Sb2Se2Te (#160) / PBE+D3(BJ) / unit cell dimension a 4.107 Å / lattice parameter c 28.60 Å / density 6.309 g/cm^3 / average distance from each atom to its closest neighbor 2.909 Å / mean interlayer distance 9.534 Å [experimental value: a = 4.112, c = 29.495 Å (diffraction)]
YScInN3 (#44), (010) face, 9.4 Å thick / HSE06 / E_vac − E_VBM 4.37 eV
InGa3As4 (#38) / r2SCAN / unit cell dimension a 4.082 Å / unit-cell parameter b 8.185 Å / lattice parameter c 11.57 Å
cubic BaF2 (#225), Y at the Ba position (Y_{Ba}), 1 of 8 replaced / PBEsol / unit cell dimension a 6.094 Å / average nearest-neighbor distance at the 8-coordinate dopant site 2.313 Å / relative change in volume per atom -4.031 %
WIrO4 (#65), (010) face, 10.0 Å thick / r2SCAN / work function Φ 4.62 eV
TaAs (I41md), (100) surface, 6.9 Å film / PBEsol / average distance from each atom to its closest neighbor 2.552 Å / film thickness t from the outermost nuclear positions 5.598 Å / minimum distance between any two atoms 2.455 Å
Ta2O5 (#65), (010) face, 13.0 Å thick / GLLB-SC / computed lowest direct band-gap energy E_dir 3.754 eV [experimental value: bulk Ta2O5 (Amm2): band gap 4.0 eV (powder, diffuse reflectance)]
Fe2SbAsS2 (#7), (010) face, 5.8 Å thick / LDA (remark: doubtful) / conduction band minimum below the vacuum level 4.68 eV
TiNbO4 (#113) / PBE / density of states within about 0.4 eV of the Fermi energy 0.520 states/eV per atom
HfZrTi2Si8 (Cm), neutral Ti-on-Si antisite (site 2 of 6), 24-atom cell, from the pure elements / vdW-DF-cx (remark: doubtful: it includes the strain energy of another functional's geometry) / defect formation energy 0.02 eV
Ga4TeSe3 (#156), neutral Se antisite on the Te site (Se_{Te}), 32-atom host supercell, chemical potentials taken from the elemental phases / PBE+D3(BJ) / defect formation energy -0.67 eV
α-Sn (#227) / PBE / atomic volume 36.7 Å^3/atom [experimental value: volume 34.19 Å³/atom (diffraction)]
Sn2SbS2I3 (#36) / rev-vdW-DF2 / unit cell dimension a 4.296 Å / unit-cell parameter b 14.39 Å / lattice parameter c 16.54 Å / density 5.224 g/cm^3 / average distance from each atom to its closest neighbor 2.782 Å / mean interlayer distance 7.193 Å [experimental value: Sn2SbS2I3 (orthorhombic, Cmcm): density 5.44 g/cm³ (calculated from X-ray cell)]
InAlAsSb (#156), (11-20) face, 8.5 Å thick / LDA / conduction band minimum below the vacuum level 4.16 eV
Ge2Sb2Te5 (Cm), (010) surface, 6.0 Å film / PBE (remark: doubtful: it includes the strain energy of another functional's geometry) / surface energy σ 0.06 J m-2
Fe4Ni (Fmmm) / PBEsol / computed bandgap energy 0.00 eV
NbMoS2Se2 (#187), neutral Se vacancy (V_{Se}), 24 atoms/cell / LDA (remark: doubtful) / density of states within about 0.4 eV of the Fermi energy 0.471 states/eV per atom
W2Mo (#65), (010) face, 9.5 Å thick / PBE / surface energy σ 3.63 J m-2
CsLiSO4 (#173), Ba at the Cs position (Ba_{Cs}), 1 of 4 replaced / rSCAN / total spin moment per cell 1 Bohr magnetons / maximum site-projected spin moment 0.112 Bohr magnetons
NiCuSe2S2 (P2/m) / PBEsol (remark: without LO-TO splitting) / highest phonon wavenumber at q = 0 (without LO–TO splitting) 397 cm-1
HfO2 (#137) / MS2 / computed bandgap energy 4.87 eV [experimental value: HfO2 (monoclinic, P21/c): band gap 5.8 eV]
Zr3Si (#86), (100) face, 10.9 Å thick / PET-MAD-S 1.6 (machine-learned potential) / surface energy σ 1.97 J m-2
Ti2MoAl (Fm-3m), (110) surface, 6.7 Å film / PBE / density of states within about 0.2 eV of the Fermi energy 1.121 states/eV per atom
ZrSe3 (#11), 2D sheet, number of layers: 2 / PBE+D3(BJ) (remark: doubtful: differences from other cells or methods may come from unequal k-meshes, smearings or other settings) / average distance from each atom to its closest neighbor 2.568 Å
PdNiGeSi (Pmn21), (100) surface, 3.4 Å film / PBEsol / surface energy σ 1.48 J m-2
Sb2Te3, sheet / PBEsol / conduction band minimum below the vacuum level 4.13 eV
lautite (CuAsS), (100) face, 16.9 Å thick / LDA (remark: doubtful: it includes the strain energy of another functional's geometry) / surface energy σ 0.67 J m-2
HfSn2Se6 (#12), 2D sheet, number of layers: 2 / HSE06@PBE / computed bandgap energy 0.91 eV
FeCu (#123), (110) face, 5.2 Å thick / LDA (VWN) (remark: doubtful: it includes the strain energy of another functional's geometry) / surface energy σ 2.52 J m-2
PtPdSi (I-4m2), (100) surface, 12.1 Å film / PBEsol / computed bandgap energy 0.00 eV
B4N3As (Pmm2), Ge substituting for B (next to 4 N), 25% Ge / r2SCAN / density of states within about 0.4 eV of the Fermi energy 0.104 states/eV per atom
Ge2Sn5Si (#160) / RPBE / density of states within about 0.4 eV of the Fermi energy 0.079 states/eV per atom